Rh2Sn (space group Pnma)
functional: PET-OMat-S (machine-learned potential)
volume: 16.2 Å3/atom
measured: volume 15.94 Å³/atom (diffraction)